Calculated properties

[PET-OMat-S+D3(BJ) (machine-learned potential)] In4AlN5 [Cm], -1% (001) biaxial strain: cell volume per atom = 14.4 A^3/atom
[GFN1-xTB (tight binding)] Pb3ZnSe2Te2 [R-3m]: cell volume per atom = 26.9 A^3/atom
[PET-OMat-S (machine-learned potential)] ScTiPd6 [P4/mmm], +2% (001) biaxial strain: cell volume per atom = 15.8 A^3/atom
[r²SCAN+SOC] V2GaB [P63/mmc]: cell volume per atom = 12.3 A^3/atom
[DFT (PBEsol)] Al8P2As4BiSb [I-42m]: cell volume per atom = 24.0 A^3/atom
[DFT (PBEsol)] Nb4O5 [I4/m]: cell volume per atom = 10.7 A^3/atom; vs experiment: Nb4O5 (P42/nmc): volume = 11.83 Å³/atom (diffraction)
[DFT (PBEsol)] SbAl2B2As5 [R3m]: cell volume per atom = 20.2 A^3/atom
[DFT (PBEsol)] La2NiCuGe2 [P-6m2], -1% (0001) biaxial strain: cell volume per atom = 20.7 A^3/atom
[DFT (PBEsol)] Ta7Ni [Im-3m], +0.75% (110) biaxial strain: cell volume per atom = 16.9 A^3/atom
[r²SCAN-L] YBa2Ag3O6 [P4/mmm]: cell volume per atom = 17.2 A^3/atom
[MACE-MPA-0 (machine-learned potential)] MgCdCu2Te4 [I-4m2]: cell volume per atom = 24.7 A^3/atom
[HSE06 hybrid DFT] NpOs2Si2 [I4/mmm]: cell volume per atom = 16.8 A^3/atom
[MACE-MPA-0 (machine-learned potential)] Pb2BiTaO6 [C2/m]: cell volume per atom = 15.5 A^3/atom
[r²SCAN+D3(BJ)] cyclododecasulfur (S), +1.5% (001) biaxial strain: cell volume per atom = 26.2 A^3/atom; vs experiment: unstrained S (Pnnm): volume = 26.05 Å³/atom (diffraction)
[DFT (PBEsol)] WPd2NiGe2 [P-4m2], pressurized to 3 GPa: cell volume per atom = 14.4 A^3/atom
[PET-OMat-S (machine-learned potential)] PdNiAu6 [I4/mmm], -1% (001) biaxial strain: cell volume per atom = 16.7 A^3/atom